formula	symmetry	case	experiment	theory	remark	result
AuSbAsCl	P3m1	-	-	PBE+D3(BJ)	-	formation energy from the elements 0.05 eV atom⁻¹
SiO2	P6222	-4.5% uniaxial strain along [1-100], other dimensions held	-	DFT-PBEsol	-	energy difference ΔE with respect to the unstrained lattice 17.58 meV/atom; applied uniaxial stress (σ > 0 for tension) -8.497 GPa
Sn2BiKO6	P4/mmm	-	-	DFT-PBEsol	-	CBM effective mass 0.35 m₀
ordered Ga0.25Al0.75As	Cm	+4.5% shear strain between [001] and [010]	-	DFT (LDA)	without LO-TO splitting	maximum zone-center phonon frequency (no LO-TO splitting) 381 cm⁻¹
BiI3	-	2D sheet	-	PW91	without LO-TO splitting	maximum zone-center phonon frequency (no LO-TO splitting) 148 cm⁻¹
Pt2Co2RuSi10	I4mm	at 12 GPa	-	MACE-MPA-0 (machine-learned potential)	-	cell volume per atom 13.8 Å³/atom
ordered Cd0.5Hg0.5I2	P-4m2	-1.5% biaxial strain in the (001) plane	-	HSE06@PBE	-	calculated smallest direct gap 2.406 eV
AlAuS2	P-3m1	-	-	LAK	-	formation energy from the elements -0.52 eV atom⁻¹
Ni2CuSn	Fm-3m	-	-	DFT-PBE	doubtful: it includes the strain energy of another functional's geometry	formation energy from the elements -0.12 eV atom⁻¹
Si2CGe	Cm	-1.2% biaxial strain in the (010) plane	-	GFN1-xTB (tight binding)	-	calculated bandgap 0.00 eV
C15 Ir2Th	-	-	formation enthalpy = -0.8084 eV/atom (high-temperature direct synthesis calorimetry)	SevenNet-0 (machine-learned potential)	-	formation energy from the elements -0.85 eV atom⁻¹
tetragonal perovskite RuSrO3	I4/mcm	-1.2% uniaxial strain along [110]	unstrained RuSrO3 (Pnma): volume = 12.08 Å³/atom (diffraction)	MACE-MPA-0 (machine-learned potential)	-	cell volume per atom 12.5 Å³/atom
Sn4Ni4CuAg7	Pm	-	-	DFT-PBE	-	calculated bandgap 0.00 eV
GeSSe	P1	-	-	PBE+D3(BJ)	doubtful: it includes the strain energy of another functional's geometry	formation energy from the elements -0.32 eV atom⁻¹
AuZn3	Pm-3m	-	-	PET-OMAD-S (machine-learned potential)	-	Voigt–Reuss–Hill shear modulus 23.18 GPa; VRH-averaged elastic modulus E 65.37 GPa; second-order elastic constant C11 141.1 GPa; second-order elastic constant C12 111.6 GPa; second-order elastic constant C44 31.39 GPa
Sb2Se2Te	R-3m	+1% biaxial strain in the (0001) plane	-	DFT (LDA)	without LO-TO splitting	maximum zone-center phonon frequency (no LO-TO splitting) 187 cm⁻¹
Ti2W2C3Si	P-3m1	-	-	DFT-r2SCAN	-	cell volume per atom 11.5 Å³/atom
LaNbO4	Cmmm	-	-	DFT-PBEsol	-	formation energy from the elements -2.95 eV atom⁻¹
rock-salt GaTe	-	-	-	DFT-r2SCAN	-	DOS near EF (about ±0.2 eV) 0.395 states/eV per atom; avg. Fermi velocity vF 11.38 10⁵ m/s
AlScO3	R32	+0.75% biaxial strain in the (10-10) plane	-	DFT-PBE	-	energy difference ΔE with respect to the unstrained lattice 1.165 meV/atom; ⟨σ∥⟩ (tension positive) 2.595 GPa
NiPdSi2	Pmn2_1	+3.6% shear strain between [001] and [100]	-	PET-OMat-S (machine-learned potential)	-	energy difference ΔE with respect to the unstrained lattice 4.610 meV/atom; shearing stress 2.969 GPa
Al5GaN4As2	P3m1	-	-	PET-OMAD-S (machine-learned potential)	-	bulk elastic modulus 122 GPa
V2SmBa2O7	I4/mmm	-	-	PBE+U	-	formation energy from the elements -3.00 eV atom⁻¹
NiFe7	P-6m2	-3% uniaxial strain along [0001]	-	DFT (LDA)	-	calculated bandgap 0.00 eV
InAu2Sb	P4/mmm	-	-	DFT-PBEsol	-	theoretical density 12.56 g cm⁻³; mean NN distance 3.008 Å; lattice constant a 5.052 Å; c-axis length 3.266 Å; ⟨d⟩ from the Au site to its 12 NNs 3.145 Å
CuPt-ordered GaP0.5As0.5	-	+2.25% biaxial strain in the (0001) plane	-	PET-MAD-S 1.6 (machine-learned potential)	-	energy difference ΔE with respect to the unstrained lattice 10.56 meV/atom; ⟨σ∥⟩ (tension positive) 3.385 GPa
TaLuO4	P-4m2	at 20 GPa	-	HSE06@PBE	-	calculated smallest direct gap 4.981 eV
ordered Sn1.5Si0.5C	P3m1	-	-	DFT-PBEsol	-	DOS near EF (about ±0.2 eV) 0.299 states/eV per atom
TaTiO4	Cmc2_1	-	-	DFT-PBEsol	-	theoretical density 6.623 g cm⁻³; mean NN distance 1.929 Å; lattice constant a 3.640 Å; cell parameter along the b axis 15.95 Å; c-axis length 5.057 Å; ⟨d⟩ from the Ti site to its 7 NNs 2.178 Å
CrBr2	C2/m	at 3 GPa	-	DFT-HSE06	not the ground state	magnetic moment per atom 1.33 μ_B/atom
Nb2ZrHf3N6	P3m1	-1.2% biaxial strain in the (0001) plane	-	DFT-r2SCAN	doubtful	energy difference ΔE with respect to the unstrained lattice 5.219 meV/atom
WTaS8	P422	-	-	DFT-r2SCAN	-	formation energy from the elements -0.46 eV atom⁻¹